PET-OMat-S (machine-learned potential) gives CdGaSe2Br (P2/m) a V/N of 28 Å³ per atom.

vdW-DF-cx gives SnPbGe2 (P-4m2) a V/N of 31 Å³ per atom.

PET-MAD-S 1.6 (machine-learned potential) gives PdAu3Sn2 (#12) (+1.5% biaxial strain in the (001) plane) a V/N of 21 Å³ per atom.

DFT (PBEsol) predicts that AuCu3Sn4 (#10) has a V/N of 19 Å³ per atom.

PET-OMat-S (machine-learned potential) predicts that Pb5C3Ge2 (R3m) (at 3 GPa) has a V/N of 23 Å³ per atom.

DFT (PBEsol) gives YHF (#216) (at 12 GPa) a V/N of 12 Å³ per atom.

PBE+U gives V2Sb2Fe2O9 (P21/c) a V/N of 14 Å³ per atom.

rev-vdW-DF2 predicts that TaPt2Se6 (#164) has a V/N of 22 Å³ per atom.

MACE-MPA-0 (machine-learned potential) predicts that Fe5Pt3Ni2 (#123) has a V/N of 13 Å³ per atom.

PBEsol+D3 predicts that CsPb2Cl5 (I4/mcm) has a V/N of 29 Å³ per atom. In experiments on it, the volume is 30.19 Å³/atom (223 K, diffraction).

DFT (PBEsol) gives indium oxide (#12) (remark: doubtful: it relaxed to a cell whose proportions differ from the given one's by over 8%) a V/N of 13 Å³ per atom. Measurements on In2O3 (R-3c) find a volume of 12.61 Å³/atom (diffraction).

DFT (PBEsol) gives ordered CsO3I0.5Br0.5 (#8) (-3% biaxial strain in the (001) plane) a V/N of 19 Å³ per atom.

SevenNet-l3i5 (machine-learned potential) gives GdGa2AlO6 (#8) a V/N of 12 Å³ per atom.

DFT (r2SCAN) predicts that Ti4Nb2C3N3 (#6) has a V/N of 10 Å³ per atom.

DFT (PBE) predicts that 4H-zinc sulfide (#186) (started as P63mc (form 1)) has a V/N of 20 Å³ per atom. As measured, it has a volume of 19.81 Å³/atom (4-layer polytype, diffraction).

DFT (PBE) gives B4AsN3 (#215) a V/N of 8 Å³ per atom.

SevenNet-0 (machine-learned potential) gives In3AlSb4 (Pmm2) a V/N of 35 Å³ per atom.

PET-MAD-S 1.6 (machine-learned potential) predicts that Hf2Nb2Mo2C5 (#8) (-0.8% biaxial strain in the (001) plane) has a V/N of 12 Å³ per atom.

optB88-vdW gives pre-perovskite lead titanate (-1% uniaxial strain along [110]) a V/N of 15 Å³ per atom. Measurements on unstrained PbTiO3 (I4/m) find a volume of 14.65 Å³/atom (293 K, diffraction).

DFT (PBEsol) predicts that 2H-gold (started as hcp) has a V/N of 17 Å³ per atom. Measurements on Au (P63/mmc) find a volume of 17.77 Å³/atom (diffraction).

DFT (PBEsol) predicts that BaCaGa2Bi2 (P2/m) (+1.2% uniaxial strain along [100]) has a V/N of 31 Å³ per atom.

DFT (r2SCAN) gives L11 PtCu (#166) a V/N of 14 Å³ per atom.

PET-MAD-S 1.6 (machine-learned potential) predicts that TiVSi2 (#71) has a V/N of 14 Å³ per atom.

DFT (PBEsol) predicts that Sr2PbMoO6 (#225) has a V/N of 16 Å³ per atom.